Simulation summary

Formula & Symmetry & System & Theory & Remark & Result & experiment \\
\hline
MoSiC$_2$ & P3m1, #156 & pressure: 4 GPa & r2SCAN & - & density of states within about 0.2 eV of the Fermi energy 0.427 states/eV per atom & - \\
SmNd & P63/mmc & - & PBEsol & - & density of states within about 0.2 eV of the Fermi energy 6.852 states/eV per atom; degree of spin polarisation around E$_F$ 83.10 %; maximum local spin moment 6.079 μ_B & - \\
Pb$_3$S$_2$Se & P$\bar{3}$m1, #164 & -1.6% isotropic strain within the (0001) plane & LDA & - & atomic volume 25.5 Å3/atom & - \\
rhombohedral Fe$_4$NiMgO$_8$ & R3m, rhombohedral & ε$_{biax}$ = -2.4% in the (0001) plane & HSE06 & not the ground state & calculated band gap E$_g$ 2.31 eV & Fe4NiMgO8 (alloy, Fd-3m): band gap = 1.85 eV (nanostructure, diffuse reflectance) \\
ordered AlAs$_{0.5}$Sb$_{0.5}$ & P$\bar{4}$m2, #115 & +2% isotropic strain within the (001) plane & HSE06 & - & calculated minimum vertical band gap 1.282 eV & - \\
TiInN$_2$ & C2/m, #12 & +1% strain along [010], no Poisson relaxation & PBE & - & density of states within about 0.2 eV of the Fermi energy 0.430 states/eV per atom; E(ε) − E(0) 1.252 meV per atom; σ (uniaxial, tension positive) 3.694 GPa & - \\
WNbTe4 & P-6m2 & - & rev-vdW-DF2 & - & formation energy -0.21 eV/atom & - \\
MgTiHg$_6$ & P$\bar{6}$m2, #187 & - & PET-OMat-S (machine-learned potential) & - & formation energy 0.04 eV/atom & - \\
In$_2$AlGaP$_3$As & Amm2, #38 & - & AM05 & - & atomic volume 23.4 Å3/atom & - \\
Sc$_2$Y$_3$GaN$_6$ & P4mm, #99 & constrained to the Sc$_2$In$_3$GaN$_6$ lattice & PBE & - & average nearest-neighbor distance ⟨d$_{NN}$⟩ 2.191 Å; average Y-site bond length (6 nearest neighbors) 2.323 Å & - \\
Sb$_2$Ge$_3$O$_9$ & - & free-standing 2D crystal, +0.5% in-plane uniaxial strain perpendicular to the shortest lattice vector & LDA & - & calculated minimum vertical band gap 4.082 eV & - \\
dicalcium germanide & Pnma, #62 & -0.5% isotropic strain within the (001) plane & PBEsol & - & E(ε) − E(0) 0.346 meV per atom; average in-plane normal stress (+ tensile, − compressive) -0.325 GPa & - \\
ZrTa$_2$TiSi$_4$ & Pmm2, #25 & +1.5% axial strain in the [010] direction & PBE & - & maximum distance from Zr to its first-shell neighbors 3.155 Å; mean transverse strain ε$_{trans}$ -0.517 % & - \\
Mg$_3$NiO$_4$ & Pm$\bar{3}$m, #221 & - & LAK & - & net magnetic moment μ 0.00 Bohr magnetons per atom & - \\
Ga2SeS & - & sheet & HSE06@PBE & - & calculated minimum vertical band gap 2.977 eV & - \\
Zr$_2$N & P4$_2$/mnm, #136 & - & MACE-MPA-0 (machine-learned potential) & - & formation energy -1.26 eV/atom & - \\
Hf$_2$Zr$_2$CN$_2$ & R3m, #160 & +1.5% isotropic strain within the (0001) plane & SevenNet-l3i5 (machine-learned potential) & - & E(ε) − E(0) 7.510 meV per atom; average in-plane normal stress (+ tensile, − compressive) 5.594 GPa & - \\
In2AsSb & P4/mmm & - & PBEsol & - & density of states within about 0.2 eV of the Fermi energy 0.585 states/eV per atom; Fermi-surface average of v$_F$ 7.933 10⁵ m/s & - \\
VCo$_3$ & I4/mmm, #139 & - & PBEsol & - & density of states within about 0.2 eV of the Fermi energy 1.134 states/eV per atom; Fermi-surface average of v$_F$ 2.346 10⁵ m/s; degree of spin polarisation around E$_F$ -21.12 %; maximum local spin moment 0.931 μ_B & - \\
Lu$_2$ScAlO$_6$ & P4/mmm, #123 & - & PBE & - & atomic volume 11.4 Å3/atom & - \\
PtNi$_4$ & R$\bar{3}$m, #166 & -1% isotropic strain within the (0001) plane & PBE & - & density of states within about 0.2 eV of the Fermi energy 1.648 states/eV per atom; degree of spin polarisation around E$_F$ -77.91 %; maximum local spin moment 0.721 μ_B; average in-plane normal stress (+ tensile, − compressive) -4.372 GPa & - \\
Pt2SSeTe2 & Pm & -1% (001) biaxial strain & optB88-vdW & - & atomic volume 23.0 Å3/atom & - \\
NiPt & Pm$\bar{3}$m, #221 & - & PBEsol & - & ρ 16.54 g/cm3; average nearest-neighbor distance ⟨d$_{NN}$⟩ 2.548 Å; unit cell dimension a 2.943 Å; average Ni-site bond length (8 nearest neighbors) 2.548 Å & - \\
ordered Si$_{0.5}$Ge$_{0.5}$O$_2$ & P2$_1$2$_1$2, #18 & - & HSE06@PBE & - & calculated minimum vertical band gap 4.780 eV & - \\